DFT results

formula; symmetry; system; expt.; functional; result
LiH2N; P42/ncm; Mn substituting for Li, 12.5% Mn; -; PBE+D3(BJ); "length of lattice vector a 3.595 Å; lattice parameter c 9.062 Å; avg. dopant–NN distance (8 neighbors) 2.307 Å; ΔV_atom/V_atom 5.167 %"
TiGeSi; C2/c, monoclinic; -; -; DFT (PBE); "length of lattice vector a 4.936 Å; length of lattice vector b 8.469 Å; lattice parameter c 4.998 Å; mass density 5.424 g/cc; ⟨d_NN⟩ 2.590 Å; angle β between the conventional lattice vectors a and c 119.4 degrees"
chalcopyrite LiGaTe2; I-42d; -; a = 6.338, c = 11.701 Å (chalcopyrite, 300 K, powder XRD); DFT (PBEsol); "length of lattice vector a 6.332 Å; lattice parameter c 11.75 Å; mass density 4.678 g/cc; ⟨d_NN⟩ 2.651 Å; average distance between Li and its 4 nearest neighbours 2.734 Å"
K2TaNbO6; Pm, monoclinic; -; -; DFT (PBEsol); "length of lattice vector a 3.978 Å; length of lattice vector b 7.958 Å; lattice parameter c 4.019 Å"
orthorhombic PtSi; -; Al incorporated on the Si sublattice, 1 out of 16; -; DFT (PBE); "length of lattice vector a 5.658 Å; length of lattice vector b 3.623 Å; lattice parameter c 6.012 Å; avg. dopant–NN distance (8 neighbors) 2.662 Å; ΔV_atom/V_atom 0.175 %"
Mo2SSe3; P-1, triclinic; -; -; rev-vdW-DF2; "length of lattice vector a 3.268 Å; length of lattice vector b 5.657 Å; lattice parameter c 13.29 Å"
TiV2MoO10; P4; -; -; DFT (PBE); length of lattice vector a 6.698 Å
W2SSe3; P3m1; Br substituting for S, 1 in 4; -; PBE+D3(BJ); "length of lattice vector a 3.251 Å; lattice parameter c 12.71 Å; avg. dopant–NN distance (3 neighbors) 2.630 Å; ΔV_atom/V_atom 0.916 %"
Zr3CN; R-3, rhombohedral; -; -; DFT (r2SCAN); "length of lattice vector a 5.697 Å; lattice parameter c 15.97 Å"
Pd2TeSe3; -; 2D sheet; -; DFT (PBE); "length of lattice vector a 5.821 Å; length of lattice vector b 6.027 Å; ⟨d_NN⟩ 2.477 Å; z_max − z_min of the atomic positions 1.711 Å; average distance between Se and its 3 nearest neighbours 2.476 Å"
monoclinic CsHSO4; -; -; a = 7.781, b = 8.147, c = 7.722 Å (single crystal, single-crystal X-ray diffraction, on the paper's own axes); DFT (PBEsol); "length of lattice vector a 8.172 Å; length of lattice vector b 5.779 Å; lattice parameter c 11.03 Å; angle β between the conventional lattice vectors a and c 119.6 degrees"
Ti4CN3; Pmmm; -; -; DFT (LDA); "length of lattice vector a 2.970 Å; length of lattice vector b 4.184 Å; lattice parameter c 5.943 Å"